compound	symmetry	case	method	calculated band gap [eV]	expt.
KLaMg7As6	R3	-	HSE06	1.9	-
Cs2 P1 Pd1 Sb1	P21/m, monoclinic	-	r2SCAN	1.0	-
Ca5 O9 V4	I4/mmm, tetragonal	-	r2SCAN	1.8	-
Bi2TeSe2	Pnma	-	HSE06	1.2	Bi2TeSe2 (alloy, R-3m): band gap 0.25 eV (ARPES at 10-80 K)
Hg5 Na6 O8	C2/m, monoclinic	-	HSE06	2.6	-
NaBiTi2O6	P4mm	-	HSE06	3.8	NaBiTi2O6 (alloy, R3c): band gap 3.26 eV (diffuse reflectance)
In3 Li7 O8	P-3m1, trigonal	-	HSE06	4.1	-
MgSiF6	R-3	start: r²SCAN	GW (G0W0 from r2SCAN)	13.8	-
Cr2 O6 V1	Pna21, orthorhombic	-	r2SCANh	0.6	-
Mn1 Pt1	Imma, orthorhombic	-	r2SCAN	0.0	Mn1 Pt1 (P4/mmm): band gap 0 eV (metallic, no gap)
Hf4Ta2O13	C2	-	HSE06	5.1	-
Cl1 Cu1	P-3, trigonal	-	HSE06	3.1	Cl1 Cu1 (zincblende, F-43m): band gap 3.42 eV (4 K, exciton absorption series)
Ag1 Ba1 Se2	C2/m, monoclinic	-	HSEsol	0.4	-
Al1 Ca1 Ge1 H1	P3m1, trigonal	-	HSE06	1.0	-
Cd1 F5 Tl3	P4/nmm, tetragonal	-	DD-r2SCANH with spin-orbit coupling	4.5	-
Mg1 P2 Sr2	Cmc21, orthorhombic	-	HSE06	2.0	-
chalcopyrite LiInS2	I-42d, tetragonal	-	HSE06	3.3	LiInS2 (Pna21): band gap 3.57 eV (298 K)
Lu7Ni2B4C7	I4/mmm	-	r2SCAN	0.0	-
Cu2ZnAl2Se5	C222	-	HSE06	2.0	-
Cl1 F3 Th1	R-3m, rhombohedral	-	HSE06	5.8	-
Ruddlesden-Popper Sr2HfO4	-	-	HSE06	5.3	-
Ca4 O9 U2	P-3c1, trigonal	-	r2SCAN	1.9	-
Hf1 O6 Pt2	P-31m, trigonal	-	r2SCAN+rVV10	2.0	-
Na3AsS4	I-43m	-	HSE06	2.7	-